First-principles data

* CaF2-type CoSi2: r2SCAN meta-GGA density of states within about 0.2 eV of the Fermi level 0.321 states/eV per atom, mean Fermi velocity 7.910 10⁵ m/s
* CoCu (space group R-3m): MEAM (force field) shear modulus (Hill average) 67.06 GPa, Young's modulus (Hill average) 180.7 GPa, energy relative to the Cm structure -8.10 meV/atom, Poisson's ratio (Hill average) 0.347, longitudinal speed of sound in a polycrystal 5.720 km/s, transverse speed of sound in a polycrystal 2.767 km/s
* AlRhCo2 (space group R-3m): GGA-PBEsol formation energy -0.07 eV per atom
* TaMoN (space group P4/nmm, No. 129): GGA-PBEsol density of states within about 0.2 eV of the Fermi level 0.262 states/eV per atom, Drude plasma energy (mean over directions) 5.668 eV, Drude plasma energy (in the basal plane) 6.748 eV, Drude plasma energy (along c) 2.307 eV, resistivity times mean free path, ρλ (mean over directions) 12.66 10⁻¹⁶ Ω m², resistivity times mean free path, ρλ (in the basal plane) 9.017 10⁻¹⁶ Ω m²
* SnZnO2 (space group P4mm, No. 99): HSE06@PBE calculated smallest direct gap 2.428 eV
* ordered Sn0.2Si0.8C (space group I-4, No. 82): GGA-PBEsol formation energy -0.04 eV per atom
* RuTaNbO6 (space group C2/m, No. 12): r2SCAN meta-GGA calculated band gap 0.00 eV
* PbRu3O8 (space group Cmmm, No. 65), under biaxial strain of -1% in the (001) plane: GGA-PBE density of states within about 0.4 eV of the Fermi level 0.604 states/eV per atom, energy relative to the unstrained cell 1.977 meV/atom, mean in-plane stress, positive in tension -2.577 GPa
* NaBiTiSnO6 (space group R3), -3% uniaxial strain along [11-20]: GGA-PBEsol lattice constant c 13.98 Å, density 6.770 g/cm³, mean distance to the nearest neighbour 2.035 Å, shortest distance from Sn to its first shell of neighbours 2.016 Å, longest distance from Sn to its first shell of neighbours 2.140 Å, mean transverse strain 1.098 %
* TaGe (space group F-43m, No. 216): GGA-PBE volume 25.1 Å³ per atom
* pyrochlore La2Ti2O7 (space group Fd-3m), +2% biaxial strain in the (001) plane, other dimensions held: GGA-PBE calculated band gap 2.69 eV; vs measured: unstrained La2Ti2O7 (monoclinic perovskite, P21): band gap = 3.8 eV
* rutile TiO2 (space group P42/mnm), +2% uniaxial strain along [100]: GFN1-xTB (tight binding) calculated band gap 1.47 eV; vs measured: unstrained TiO2 (rutile, P42/mnm): band gap = 3.03 eV
* beta-NaS, under biaxial strain of +3% in the (11-20) plane: GW (G0W0 from PBEsol) calculated smallest direct gap 2.673 eV
* SnAl5 (space group C2/m): GGA-PBEsol (remark: doubtful: the k-mesh, or the interpolation on it, may be too coarse) lattice constant a 12.39 Å
* NaAg4I5 (space group C2/m, No. 12): GGA-PBE density 5.998 g/cm³, mean distance to the nearest neighbour 3.065 Å, lattice constant a 14.58 Å, lattice constant b 4.410 Å, lattice constant c 10.79 Å, β of the conventional cell 119.6 °
* Pb3Zr2TiO9 (space group Amm2, No. 38), under biaxial strain of -1.5% in the (100) plane: r²SCAN0 (remark: doubtful: the step to a band edge, which was taken from another method's bands, may not hold here) calculated smallest direct gap 5.155 eV
* BaGeO3 (space group P6_3mc, No. 186): GGA-PBEsol energy relative to the P63/mmc structure -3.45 meV/atom, hole mass (harmonic mean over directions) 2.123 m_e
* CuAlMo2Se8 (space group P2, No. 3): PET-MAD-S 1.6 (machine-learned potential) lowest optical phonon at the zone centre (negative if imaginary) -118.2 cm⁻¹
* Cd2AsBr (space group P3m1, No. 156), under biaxial strain of -0.5% in the (0001) plane: GGA-PBEsol volume 30.3 Å³ per atom
* 4H-ZnS: r2SCAN meta-GGA volume 19.6 Å³ per atom; vs measured: volume = 19.81 Å³/atom (4-layer polytype, diffraction)
* AgNiAsCl (space group R3m, No. 160), external pressure of 10 GPa: GGA-PBEsol change in volume -10.65 %
* InGaO3 (space group Cm, No. 8), under uniaxial strain of +3% in the [001] direction: GGA-PBEsol longest distance from Ga to its first shell of neighbours 2.104 Å, mean transverse strain -1.259 %
* TiMoSi4 (space group F222, No. 22), under uniaxial strain of +4.5% in the [001] direction: PET-OMat-S (machine-learned potential) energy relative to the unstrained cell 27.99 meV/atom, uniaxial stress, positive in tension 13.64 GPa
* Li2BiAsO6 (space group P4/m): MACE-MPA-0 (machine-learned potential) volume 11.7 Å³ per atom